ordered MgS0.5Se0.5 (#156) by DFT-PBEsol (remark: without LO-TO splitting) => ω_max(Γ) 365 1/cm
TiSnPb2O6 (#107) by DFT-PBE (remark: without LO-TO splitting) => ω_max(Γ) 789 1/cm
Mo3TaC4 (#221) by DFT-PBEsol (remark: without LO-TO splitting) => ω_max(Γ) 628 1/cm
Ga2InAs3 (#44), [001] axis strained uniaxially by +4.5% by SevenNet-0 (machine-learned potential) (remark: without LO-TO splitting) => ω_max(Γ) 211 1/cm
KZnP (P63/mmc) by PET-OMat-S+D3(BJ) (machine-learned potential) (remark: without LO-TO splitting) => ω_max(Γ) 326 1/cm
ordered Sn0.5Ge0.5 (#216), 2 GPa by DFT (LDA) (remark: without LO-TO splitting) => ω_max(Γ) 249 1/cm
cubic perovskite ZrBaO3, 6 GPa by DFT-PBE (remark: without LO-TO splitting) => ω_max(Γ) 515 1/cm; vs experimental value: ZrBaO3 (cubic perovskite, Pm-3m) at ambient pressure: highest zone-centre phonon = 516 cm⁻¹ (single crystal, infrared reflectivity with Kramers-Kronig analysis)
Sn2Si3GeSb8 (#6) by PET-MAD-S 1.6 (machine-learned potential) (remark: without LO-TO splitting) => ω_max(Γ) 362 1/cm
SbGaPAs (#156) by PET-OMat-S (machine-learned potential) (remark: without LO-TO splitting) => ω_max(Γ) 355 1/cm
Ge3S2Se (Immm) by MACE-MPA-0 (machine-learned potential) (remark: without LO-TO splitting) => ω_max(Γ) 194 1/cm
Mn2GeMoO7 (Cm) by PET-OMat-S (machine-learned potential) (remark: without LO-TO splitting) => ω_max(Γ) 867 1/cm
chalcopyrite GaCuTe2, (001) in-plane biaxial strain of +0.8% by DFT-PBE (remark: without LO-TO splitting) => ω_max(Γ) 192 1/cm